First-principles data

* B1 sodium bromide, biaxially strained by -1.2% in the (001) plane: DFT (PBE) lowest zone-centre optic mode frequency (negative when imaginary) 116.4 cm^-1, ε_∞ (isotropic average) 2.854, mean long-wavelength refractive index 1.689, birefringence (n_e − n_o) 0.003; vs lab value: unstrained NaBr (Fm-3m): refractive index = 1.6412 (at 589.3 nm); unstrained NaBr (NaCl type, Fm-3m): electronic permittivity = 2.62
* Pb2SSe, atomically thin sheet: r2SCAN meta-GGA lowest zone-centre optic mode frequency (negative when imaginary) 32.80 cm^-1
* Ga3Y2N5 (space group Immm): DFT (PBEsol) lowest zone-centre optic mode frequency (negative when imaginary) -333.3 cm^-1
* cubic aluminum antimonide, +2.4% (111) biaxial strain, out-of-plane dimension fixed: DFT (PBEsol) lowest zone-centre optic mode frequency (negative when imaginary) 293.1 cm^-1
* W3Re (space group Immm): EAM (force field) lowest zone-centre optic mode frequency (negative when imaginary) 116.9 cm^-1
* LuScLa2O6 (space group P3m1): SevenNet-0 (machine-learned potential) lowest zone-centre optic mode frequency (negative when imaginary) 48.53 cm^-1
* ZnCdO2 (space group P-4m2): WC lowest zone-centre optic mode frequency (negative when imaginary) 85.75 cm^-1
* NiSi2 (space group Fm-3m): DFT (PBEsol) lowest zone-centre optic mode frequency (negative when imaginary) 310.0 cm^-1
* AlInSb2 (space group P3m1), +3.6% shear deformation between [11-20] and [0001]: DFT (PBEsol) lowest zone-centre optic mode frequency (negative when imaginary) 34.97 cm^-1
* manganese diboride (space group P6/mmm): CHGNet 0.3.0 (machine-learned potential) (remark: not the ground state) lowest zone-centre optic mode frequency (negative when imaginary) 99.82 cm^-1
* orthorhombic indium monosulfide (space group Pnnm): MACE-MPA-0 (machine-learned potential) lowest zone-centre optic mode frequency (negative when imaginary) 41.31 cm^-1
* delafossite CuAlO2 (space group R-3m), -0.8% biaxial strain in the (0001) plane: DFT (PBEsol) lowest zone-centre optic mode frequency (negative when imaginary) 150.8 cm^-1, ε_∞ (isotropic average) 5.708, mean long-wavelength refractive index 2.389, birefringence (n_e − n_o) -0.354; vs lab value: unstrained CuAlO2 (R-3m): electronic permittivity = 3.6 (single crystal, along c, refractive index from interference fringes)
* lanthanum scandate (space group P2_1/m): MACE-MPA-0 (machine-learned potential) lowest zone-centre optic mode frequency (negative when imaginary) 99.28 cm^-1
* NiAs-type CrSb (space group P63/mmc), at 10 GPa: DFT (PBEsol) lowest zone-centre optic mode frequency (negative when imaginary) 165.1 cm^-1
* LuLaMgO4 (space group I4mm): MACE-MPA-0 (machine-learned potential) lowest zone-centre optic mode frequency (negative when imaginary) -125.0 cm^-1
* KAgO (space group P63/mmc): SevenNet-0 (machine-learned potential) lowest zone-centre optic mode frequency (negative when imaginary) -60.42 cm^-1
* cubic calcium titanium oxide: DFT (PBE) lowest zone-centre optic mode frequency (negative when imaginary) -149.2 cm^-1
* GeSi7 (space group P3m1): PET-MAD-S 1.6 (machine-learned potential) lowest zone-centre optic mode frequency (negative when imaginary) 79.85 cm^-1
* ZrHfS3Se (space group P3m1), under uniaxial strain of +2% in the [0001] direction: PBE+D3(BJ) lowest zone-centre optic mode frequency (negative when imaginary) 24.07 cm^-1
* PbCdSTe (space group R3m): DFT (PBEsol) lowest zone-centre optic mode frequency (negative when imaginary) 64.04 cm^-1
* Fe7VB4 (space group Cmm2): PET-OMat-S (machine-learned potential) lowest zone-centre optic mode frequency (negative when imaginary) 68.59 cm^-1
* In2B2P3As (space group Pmm2): PET-MAD-S 1.6 (machine-learned potential) lowest zone-centre optic mode frequency (negative when imaginary) 68.50 cm^-1
* Ga4TeSe2S (space group P3m1): PET-OMat-S+D3(BJ) (machine-learned potential) lowest zone-centre optic mode frequency (negative when imaginary) 18.45 cm^-1
* C40 chromium disilicide: TPSS lowest zone-centre optic mode frequency (negative when imaginary) 205.7 cm^-1